{"compound": "tantalum arsenide", "space_group": "I4₁md", "system": "external pressure of 12 GPa", "method": "optB88-vdW", "cell volume per atom [A^3/atom]": 17}
{"compound": "NaLiAl2Se4", "space_group": "I-4", "method": "PET-OMAD-S+D3(BJ) (machine-learned potential)", "remark": "doubtful: it relaxed to a cell whose proportions differ from the given one's by over 8%", "cell volume per atom [A^3/atom]": 23}
{"compound": "Al₂In₂N₂PAs", "space_group": "Pmm2", "system": "under biaxial strain of +2% in the (100) plane", "method": "DFT-LDA", "cell volume per atom [A^3/atom]": 18}
{"compound": "YSO", "space_group": "Cmce", "method": "DFT (PBEsol)", "cell volume per atom [A^3/atom]": 16}
{"compound": "HfZrCGe", "space_group": "P6̄m2", "method": "optB88-vdW", "cell volume per atom [A^3/atom]": 16}
{"compound": "K2HgSnSe4", "space_group": "I-42m", "system": "at 2 GPa", "method": "r2SCAN meta-GGA", "cell volume per atom [A^3/atom]": 27, "experiment": "K2HgSnSe4 (I-42m) at ambient pressure: volume = 28.27 Å³/atom (diffraction)"}
{"compound": "NiCu₂", "space_group": "P6̄2m", "method": "MACE-MPA-0 (machine-learned potential)", "cell volume per atom [A^3/atom]": 12}
{"compound": "AgHfPd", "space_group": "P4/nmm", "method": "r2SCAN meta-GGA", "cell volume per atom [A^3/atom]": 18}
{"compound": "SrB2SiO6", "space_group": "R-3", "method": "DFT (PBEsol)", "cell volume per atom [A^3/atom]": 10}
{"compound": "FeNi₂Cu", "space_group": "P4/mmm", "method": "r2SCAN+rVV10", "cell volume per atom [A^3/atom]": 11}
{"compound": "ZnIn₂GeN₄", "space_group": "I4̄2m", "method": "r2SCAN meta-GGA", "cell volume per atom [A^3/atom]": 13}
{"compound": "TaCo3", "space_group": "Fmmm", "method": "EAM (force field)", "cell volume per atom [A^3/atom]": 12, "experiment": "TaCo3 (Pm-3m): volume = 12.36 Å³/atom (diffraction)"}
{"compound": "Co₂AlSi", "space_group": "P4/mmm", "method": "HSE06 hybrid DFT", "cell volume per atom [A^3/atom]": 11}
{"compound": "TiF", "space_group": "R-3m", "method": "HSE06+D3(BJ)", "cell volume per atom [A^3/atom]": 12}
{"compound": "Au3Cu", "space_group": "I4/mmm", "method": "PET-OMAD-S (machine-learned potential)", "cell volume per atom [A^3/atom]": 16, "experiment": "Au3Cu (Pm-3m): volume = 15.76 Å³/atom (diffraction)"}
{"compound": "ordered In₀.₈Al₀.₂N", "space_group": "R3m", "system": "-1.5% [11̄00] uniaxial strain", "method": "r2SCAN meta-GGA", "cell volume per atom [A^3/atom]": 14}
{"compound": "NbZr₂C", "space_group": "Cmcm", "system": "under biaxial strain of +3% in the (010) plane", "method": "r2SCAN meta-GGA", "cell volume per atom [A^3/atom]": 17}
{"compound": "Ba2SH2", "space_group": "P-3m1", "method": "DFT-LDA", "cell volume per atom [A^3/atom]": 24}
{"compound": "TiGaSi", "space_group": "Cmcm", "system": "external pressure of 6 GPa", "method": "DFT (PBEsol)", "cell volume per atom [A^3/atom]": 14}
{"compound": "BeZnS₂", "space_group": "R3m", "system": "under biaxial strain of +0.8% in the (0001) plane", "method": "DFT (PBEsol)", "cell volume per atom [A^3/atom]": 17}
{"compound": "VRh3", "space_group": "Pm-3m", "system": "-1.2% uniaxial strain along [001]", "method": "r2SCAN meta-GGA", "cell volume per atom [A^3/atom]": 13, "experiment": "unstrained VRh3 (Pm-3m): volume = 13.55 Å³/atom (diffraction)"}
{"compound": "In₄AlN₄Sb", "space_group": "R3m", "method": "rev-vdW-DF2", "cell volume per atom [A^3/atom]": 18}
{"compound": "AIS", "space_group": "C2/m", "method": "WC", "cell volume per atom [A^3/atom]": 24, "experiment": "AgInS2 (R-3m): volume = 19.76 Å³/atom (diffraction)"}
{"compound": "Ag₂CuIn", "space_group": "Pmmm", "method": "r2SCAN meta-GGA", "cell volume per atom [A^3/atom]": 17}